{"formula": "Li2 Mg1 Sb1 Sc1 Sn1", "sg": "R3m", "xc": "HSE06", "heat of formation [eV atom⁻¹]": -0.56}
{"formula": "calcite-type scandium borate", "xc": "r2SCAN", "bulk modulus B [GPa]": 176, "experiment": "bulk modulus 166 GPa (synchrotron powder XRD in a diamond anvil cell at room temperature)"}
{"formula": "BaAuF", "sg": "P4/nmm", "xc": "r2SCAN", "calculated density [g cm⁻³]": 7.99, "energy above the convex hull of competing phases [meV atom⁻¹]": 107, "E_coh [eV atom⁻¹]": 4.51}
{"formula": "As7 In4 Rb9", "sg": "P-1", "case": "temperature: 400", "xc": "Boltzmann equation in r2SCAN+rVV10", "direction-averaged lattice contribution to the thermal conductivity at 400 K from Boltzmann transport theory at the r2SCAN level [W/(m·K)]": 0.32, "lattice thermal conductivity along the least conductive direction at 400 K (BTE, r2SCAN) [W/(m·K)]": 0.28, "lattice thermal conductivity anisotropy ratio κ_max/κ_min at 400 K (BTE, r2SCAN)": 1.27, "average frequency-normalised phonon linewidth at 400 K (Boltzmann transport, r2SCAN) [%]": 6.55}